zincblende beryllium oxide
functional: DFT-LDA
computed band gap: 6.71 eV
experiment: BeO (wurtzite, P63mc): band gap 10.6 eV

MgSiO3 in Imm2
functional: rigid-ion Morse (force field)
mean atomic volume: 9.1 Å³ per atom
experiment: MgSiO3 (Pbca): volume 10.41 Å³/atom (diffraction)

ordered In$_{0.2}$Ga$_{0.8}$P in No. 44, uniaxial strain ε = +1.5% along [100]
functional: GGA-PBE
electron effective mass: 0.08 m_e

Ba$_{2}$SbNbTe$_{6}$ in No. 164, at a pressure of 1 GPa
functional: PET-OMAD-S+D3(BJ) (machine-learned potential)
mean atomic volume: 30.6 Å³ per atom

L12 Au$_{3}$Pd
functional: MACE-MPA-0 (machine-learned potential)
wavenumber of the lowest-lying optical phonon at the Brillouin zone centre (negative if imaginary): 86.01 1/cm

MgSnO$_{3}$ (magnesium metastannate) in No. 12
functional: SevenNet-l3i5 (machine-learned potential)
heat of formation: -2.01 eV atom⁻¹

AgMo in No. 65, +2% (100) biaxial strain
functional: GGA-PBE
DOS within ~0.2 eV of E$_{F}$: 0.712 states/eV per atom
Fermi velocity averaged over the Fermi surface: 5.469 10⁵ m/s
E$_{strain}$: 1.698 meV atom⁻¹
half-trace of the in-plane stress tensor (compression negative): 0.916 GPa

ordered In$_{0.75}$Ga$_{0.25}$P in No. 115, -0.8% (001) biaxial strain
functional: GGA-PBE
remark: without LO-TO splitting
highest Γ-point phonon frequency: 337 1/cm

NbKSe$_{3}$ in No. 160
functional: mBJ
hole effective mass m$_{h}$* harmonically averaged over directions: 0.591 m_e

Nb$_{2}$Hf$_{2}$Si$_{3}$Ge in No. 6
functional: GGA-PBEsol
average distance from the Nb site to its 7 nearest neighbors: 2.705 Å

Zn2AsBr in R3m, +1.5% shear strain between [0001] and [1-100]
functional: DFT-LDA
remark: without LO-TO splitting
highest Γ-point phonon frequency: 269 1/cm

Li2CuSb in Fm-3m
functional: GGA-PBEsol
mean atomic volume: 15.3 Å³ per atom

HgCd2S2Se in Imm2
functional: GGA-PBEsol
computed E$_{g}$ (direct): 0.208 eV

ordered MnSe$_{0.5}$Te$_{0.5}$ in No. 123
functional: GGA-PBE
remark: not the ground state
wavenumber of the lowest-lying optical phonon at the Brillouin zone centre (negative if imaginary): 26.50 1/cm

Sn$_{2}$SrBa$_{3}$O$_{8}$ in No. 38
functional: rigid-ion Morse (force field)
G$_{Hill}$: 49.86 GPa
VRH Young's modulus: 128.6 GPa
Poisson's ratio (Voigt–Reuss–Hill average): 0.289
speed of sound (longitudinal, polycrystalline): 5.130 km/s
transverse sound velocity v$_{t}$ of the polycrystalline aggregate: 2.793 km/s
Debye temperature derived from elastic moduli: 367.7 K

InMo$_{3}$Te$_{3}$ in No. 176, +1.5% (0001) biaxial strain
functional: DFT-LDA
E$_{strain}$: 2.165 meV atom⁻¹
half-trace of the in-plane stress tensor (compression negative): 0.945 GPa

delafossite AlAuO$_{2}$ in No. 166
functional: GGA-PBE
computed E$_{g}$ (direct): 1.970 eV

FeMnY$_{2}$O$_{6}$ in No. 14
functional: PBE+U
a-axis lattice constant: 5.323 Å
b: 5.763 Å
cell parameter along the c axis: 9.200 Å
conventional-cell β: 124.8 degrees

alpha-silicon nitride, -3% (0001) biaxial strain
functional: GFN1-xTB (tight binding)
E$_{strain}$: 22.79 meV atom⁻¹
half-trace of the in-plane stress tensor (compression negative): -10.75 GPa

ZrGeSiO6 in P2
functional: rigid-ion Morse (force field)
mean atomic volume: 19.0 Å³ per atom

CdMg$_{5}$O$_{6}$ in No. 12
functional: GGA-PBE
computed E$_{g}$ (direct): 3.090 eV

ordered Hf$_{0.75}$Ti$_{0.25}$N in No. 221, +3% (001) biaxial strain
functional: PET-OMAD-S (machine-learned potential)
mean atomic volume: 11.5 Å³ per atom

YAl2BN4 in Pm
functional: PET-OMAD-S (machine-learned potential)
heat of formation: -1.07 eV atom⁻¹

Cu$_{2}$AuI$_{3}$ in No. 156, uniaxial strain ε = +1.2% along [11$\bar{2}$0]
functional: GGA-PBEsol
a-axis lattice constant: 4.283 Å
cell parameter along the c axis: 21.50 Å
volumetric mass density: 6.796 g/cm^3
mean nearest-neighbor separation: 2.609 Å
shortest bond length from I to its first coordination sphere: 2.578 Å
longest I bond length in the first coordination shell: 2.790 Å